Computed values

Within HSE06, MgZn3S4 in Amm2, No. 38 is found to have a theoretical smallest direct gap of 3.599 eV. As measured, Zn0.75Mg0.25S (alloy, P63mc) has a band gap of 3.95 eV (film, 300 K, optical transmission). Na2OsZnC6N6 in Fm-3m was studied in DD-r2SCANH, where its onset of strong absorption (10 per μm) equals 7.101 eV, its reflectance at 589 nm equals 6.172 %, its refractive index at 589 nm equals 1.661, its extinction coefficient at 589 nm equals 0.000, its refractive index at 193 nm equals 2.130 and its extinction coefficient at 193 nm equals 0.006. BaPtAuIn in R3m was studied in HSE06, where its theoretical band gap equals 0.0 eV. Within PET-MAD-S 1.6 (machine-learned potential), BeCdSSe in Pmc21, No. 26 (remark: without LO-TO splitting) is found to have a top optical phonon of 590 cm⁻¹. Al5N2Sb2P in Cm, No. 8 was studied in HISS, where its density of states within about 0.4 eV of the Fermi level equals 0.115 states/eV per atom. Within r2SCAN, PdPtNiSi3 in R3m, No. 160 is found to have a volume of 15 Å³ per atom. CaZrTi2O7 in C2, No. 5 was studied in HSE06, where its mean electron mass equals 2.22 electron masses. Within r2SCAN, BaPt4Au in P-6m2, No. 187 is found to have a volume of 20 Å³ per atom. MgLa2 in Cmcm (-1% biaxial strain in the (001) plane) was studied in AM05, where its theoretical band gap equals 0.0 eV. Within HSE06, TiNbMoSi in P4mm, No. 99 is found to have an elastic constant C13 of 125.2 GPa, an elastic constant C33 of 367.2 GPa, an elastic constant C44 of 97.92 GPa, a Poisson's ratio (Hill average) of 0.300, a longitudinal speed of sound in a polycrystal of 6.701 km/s and a transverse speed of sound in a polycrystal of 3.582 km/s. Within OFR2, Mn2SnS4 in Cmmm, No. 65 is found to have a net moment of 0.0 μB per atom. Within PBEsol, LaScO3 in R-3 (on the lattice of LaLuO3) is found to have a lowest optical phonon at the zone centre (negative if imaginary) of 107.0 cm⁻¹, a mean electronic relative permittivity of 4.768, a long-wavelength refractive index (mean over directions) of 2.183 and a birefringence (extraordinary less ordinary index) of -0.059. As measured, LaScO3 (Pnma) has a refractive index of 2.15 (film, ellipsometry at 400 nm).